Simulation summary

With HSEsol, we obtain for hexagonal potassium diselenide (K2Se2) (P-62m) a theoretical least direct gap of 2.28 eV, a density of 2.97 g/cm³ and an energy above competing phases of -36 meV/atom.
Calculations on tetragonal YTh2H6 (I4/mmm) with r2SCAN+rVV10 yield a volume of 12.9 Å³ per atom.
Calculations on cubic NpRu2Si (Fm-3m) with r²SCAN yield a shear modulus of 32.8 GPa and a Young's modulus of 93 GPa.
Calculations on hexagonal HfIr3B4 (P63/m) with GGA-PBE yield a density of 15.01 g/cm³, an energy above competing phases of 8 meV/atom, a cohesive energy of 7.19 eV/atom and a states at Fermi level of 0.31 per eV per atom.
With r²SCAN, we obtain for monoclinic Sr3Ir2O9 (C2) a volume of 12.7 Å³ per atom.
With r²SCAN, we obtain for hexagonal BaPt2Pb (P63/mmc) a shear modulus of 19 GPa and a Young's modulus of 52 GPa.
Calculations on hexagonal CsPd3Tl5 (P6/mmm) with r²SCAN yield an energy of formation of -0.22 eV per atom.
With GGA-PBE, we obtain for orthorhombic calcium plumbate (Ca2PbO4) (Pbam) an energy of formation of -2.13 eV per atom.
With r2SCAN+rVV10, we obtain for rhombohedral GaAsO3 (R-3) (orbitals: As Ga O) a share of O p at the top of a free layer's filled states of 63 %, a share of As s at the bottom of a free layer's empty states of 0.0 %, a share of As p at the bottom of a free layer's empty states of 52 %, a share of Ga s at the bottom of a free layer's empty states of 23 %, a share of Ga p at the bottom of a free layer's empty states of 0.0 % and a share of O s at the bottom of a free layer's empty states of 9 %.
With GGA-PBE, we obtain for CsNbF6 (Cmcm) a net moment of 0.00 μB per atom.
Calculations on monoclinic Ca2ScVO6 (P21/c) with r²SCAN yield a net moment of 0.00 μB per atom.
With GGA-PBE, we obtain for hexagonal InTaS2 (P-6m2) a density of 6.95 g/cm³, an energy above competing phases of -14 meV/atom, a cohesive energy of 5.03 eV/atom and a states at Fermi level of 0.37 per eV per atom.
With r²SCAN, we obtain for tetragonal LuPd2Si2 (I4/mmm) a bulk modulus of 146 GPa.
With r²SCAN, we obtain for type-a potassium copper fluoride a net moment of 0.00 μB per atom.
Calculations on triclinic cesium dicyanamide (CsC2N3) (P1) with r2SCAN+rVV10 yield a density of 3.02 g/cm³, an energy above competing phases of 32 meV/atom and a cohesive energy of 5.35 eV/atom.
With r²SCAN, we obtain for LuU4N5 (I4/mmm) (remark: the magnetic order is undecided) a net moment of 0.00 μB per atom.
With r²SCAN, we obtain for tetragonal MgTi2O4 (P41212) a density of 4.01 g/cm³, an energy above competing phases of 18 meV/atom and a cohesive energy of 6.30 eV/atom. Experiment gives MgTi2O4 (spinel, Fd-3m) a density of 4.05 g/cm³ (pycnometry).
Calculations on scheelite-type NaIO4 (I41/a) (compare: mixture) with GGA-PBEsol yield a volume in PBEsol of 14.01 Å³ per atom and a formation energy in PBEsol of -0.672 eV per atom. Experimentally, it has a volume of 14.18 Å³/atom (diffraction) and a formation enthalpy of -429.3 kJ/mol (298.15 K).
Calculations on orthorhombic nickel rhodite (NiRh2O4) (Imma) (start: r²SCAN) with spin-polarised G0W0 from r2SCAN (with PBEsol+U's spin-orbit coupling added) yield a band gap by G0W0 from r2SCAN with spin-orbit coupling of 1.47 eV, a splitting of the conduction edge between the spins by G0W0 from r2SCAN with spin-orbit coupling of 0.00 eV and a margin from the conduction edge up to the lowest empty d level by G0W0 from r2SCAN with spin-orbit coupling of 0.00 eV.
Calculations on tetragonal Li2MgSiSe4 (I-4) with HSE yield a theoretical band gap of 3.90 eV.
With r²SCAN, we obtain for tetragonal Cs3NiO4 (I-42m) a largest atomic moment of 1.35 μB and a magnetisation of 0.19 T.
With r2SCAN+rVV10, we obtain for orthorhombic thallium triiodide (TlI3) (Pnma) a volume of 39.4 Å³ per atom.
Calculations on Ti4VGaTe2 (I4/mcm) with r²SCAN yield an energy of formation of -0.53 eV per atom.
Calculations on orthorhombic EuGa2 (Imma) with r²SCAN yield a shear modulus of 36 GPa and a Young's modulus of 90 GPa.